When a chemically disordered alloy of CuxAg1−xInTe2 (x = 0.65) (I-42d, tetragonal) is calculated with r2SCAN+rVV10, the heat of mixing is 3.9 meV per atom, the mixing enthalpy interaction parameter is 0.069 eV per shared site, the crystal density is 6.01 g/cc and the relative volume deviation from Vegard's law is 0.0 %.
When Al on the In site in tetragonal Al1 Cu2 In1 Se4 (I-4, tetragonal) (in the growth that favours it most) is calculated with r2SCAN with HSE06 band edges, the formation energy (charge 0, Fermi level at VBM) is 0.04 eV.
When thortveitite-type indium disilicate is calculated with DFT-r2SCAN, the atomic volume is 12 Å³/atom. In experiments on it, the volume is 11.89 Å³/atom (300 K, diffraction).
We ran DFT-r2SCAN on a chemically disordered alloy of CoxZn1−xPt (x = 0.75) (P4/mmm, tetragonal) and found that its atomic volume is 14 Å³/atom.
When a (100) slab of orthorhombic Ga1 Pd1 Yb1 (Pnma, orthorhombic) (terminated by a half-occupied layer of Yb, with Yb beneath and, on the other side, terminated by a half-occupied layer of Yb, with Ga beneath) is calculated with DFT-r2SCAN, the γ_avg is 1.21 J m-2 and the mean surface stress (fxx + fyy)/2 (tension positive) is 0.9 N/m.
We ran DFT-r2SCAN on a complex of a F-on-O substitution and an Al-on-Hf substitution in o-hafnium oxide (Pca21, orthorhombic) and found that its (0/+) donor level above the valence band is 0.01 eV and its (2-/0) transition level above the valence band is 4.74 eV.
When interstitial Sb in SrCuSb (P63/mmc) (in the growth that favours it most) is calculated with r2SCAN+rVV10 with HSE06 band edges (remark: further charges may be stable), the formation energy (charge 0, Fermi level at VBM) is 2.17 eV, the formation energy (charge -1, Fermi level at VBM) is 2.18 eV, the formation energy (charge -2, Fermi level at VBM) is 2.69 eV and the formation energy (charge -3, Fermi level at VBM) is 3.41 eV.
We ran r2SCAN with HSE06 band edges on interstitial O in monoclinic La1 O9 V3 (P21/m, monoclinic) (in the growth that favours it most) (remark: further charges may be stable) and found that its E_form (EF at midgap) is 2.21 eV.
We ran r2SCAN with HSE06 band edges on Tl on Pb's site in pre-perovskite PbTiO3 (I4/m) (in the growth that favours it most) and found that its formation energy (charge +1, Fermi level at VBM) is -0.23 eV, its formation energy (charge 0, Fermi level at VBM) is 1.07 eV and its formation energy (charge -1, Fermi level at VBM) is 2.04 eV.
When monoclinic Au1 Ge2 S2 (C2/m, monoclinic) is calculated with r2SCAN+rVV10, the energy per unit area required to peel a layer from the bulk is 17.4 meV Å⁻², the exfoliation energy is 35 meV per atom, the monolayer density of states at the Fermi level is 0.29 per eV per atom, the monolayer work function is 5.84 eV and the out-of-plane distance between a layer's outermost nuclei is 8.41 angstrom.
When a (101) slab of E-phase TiNiSi (TiSi-terminated, with Ti beneath) is calculated with DFT-r2SCAN, the scalar surface stress ½ Tr f (positive if tensile) is 1.3 N/m.
When the neutral As vacancy in monoclinic As3 Be2 P1 Sn2 (C2, monoclinic) (site 4c at 0.25 0.74 0.7, As-rich) is calculated with DFT-r2SCAN, the unrelaxed defect formation energy is 3.01 eV and the net moment change is 1 μB.
When Ni on Zn's site in ZrCuSiAs-type LaZnAsO (P4/nmm) (in the growth that favours it most) is calculated with r2SCAN with HSE06 band edges, the E_form (EF at midgap) is 0.57 eV.
When a (102) slab of triclinic O3 Ta1 Zn1 (P-1, triclinic) (O-terminated, with O and Zn beneath, from the bulk band edges) is calculated with DFT-r2SCAN, the E_vac − E_VBM is 5.8 eV.
We ran r2SCAN+rVV10 on PbCN2 (Pnma) and found that its energy per unit area required to peel a layer from the bulk is 25.8 meV Å⁻², its exfoliation energy is 68 meV per atom and its ionization potential (IP) of the isolated layer is 4.65 eV.
When a neutral S vacancy in sulvanite Cu3VS4 (P-43m) (S-rich) is calculated with DFT-r2SCAN, the unrelaxed defect formation energy is 3.87 eV and the net moment change is 0.0 μB.
We ran r2SCAN with HSE06 band edges on interstitial O in monoclinic zinc oxysulfate (Zn3O(SO4)2) (P21/m, monoclinic) and found that its N_unpaired (q = +2) is 0.00, its N_unpaired (q = +1) is 1, its N_unpaired (q = 0) is 0.00, its N_unpaired (q = -1) is 1 and its N_unpaired (q = -2) is 0.00.
We ran r2SCAN+rVV10 with HSE06 band edges on F on S's site in Cu2HgSiTe3S (Cm) (remark: further charges may be stable) and found that its (-/+) transition level above the valence band is 0.71 eV and its (-/+) transition level below the conduction band is 0.07 eV.
We ran DD-RSH-CAM on Cl on O's site in BaSr2GaO4F (I4/mcm) (remark: further charges may be stable) and found that its (-/+) transition level above the valence band is 6.30 eV and its (-/+) transition level below the conduction band is 1.13 eV.
We ran r2SCAN with HSE06 band edges on S on the Si site in olivine-type Mg2SiS4 (Pnma, orthorhombic) and found that its (4-/2-) transition level above the valence band is 3.52 eV and its (4-/2-) transition level below the conduction band is 0.51 eV.
We ran DFT-r2SCAN on a (001) slab of monoclinic O5 Sr2 W1 (C2/c, monoclinic) (terminated by a half-occupied layer of O, with Sr beneath) and found that its surface energy σ is 0.7 J m-2.
When a substitutional In dopant in open-framework silicon (Si24) (site 8f at 0 0.24 0.05) is calculated with r2SCAN with HSE06 band edges, the (-/0) acceptor level above the valence band is 0.03 eV and the (-/0) acceptor level below the conduction band is 1.00 eV. Experimentally, Si (Fd-3m) has a defect level above the valence band of 0.16 eV (for In, deep acceptor) and a defect level above the valence band of 0.16 eV (for In, 300 K, acceptor).
When the (111) surface of Ba2ZrTaO6 (Fm-3m) (ending in half a plane of Zr over BaO3) is calculated with DFT-r2SCAN, the surface energy σ is 1.5 J m-2.
When a dilute Ir solute in NiPt3Si4 (P21/m) is calculated with DFT-r2SCAN (remark: it replaces Ni; with a chemical potential of -0.9 eV for the replaced atom), the heat of solution ΔH_sol from the pure element is -1.78 eV.